Simulation summary

Crystal  Space group  measured  Functional  Average volume per atom [Å^3/atom]
cubic GeLiNi  F-43m  -  DFT (r2SCAN)  14.2
hexagonal B4HfSc  P6/mmm  -  DFT (r2SCAN)  10.0
tetragonal Cl4MnNa2  P4_2/mmc  Cl4MnNa2 (Pbam): volume 22.66 Å³/atom (diffraction)  r²SCAN+U  24.0
K4BaAs2  Pnma  -  r²SCAN+rVV10  36.6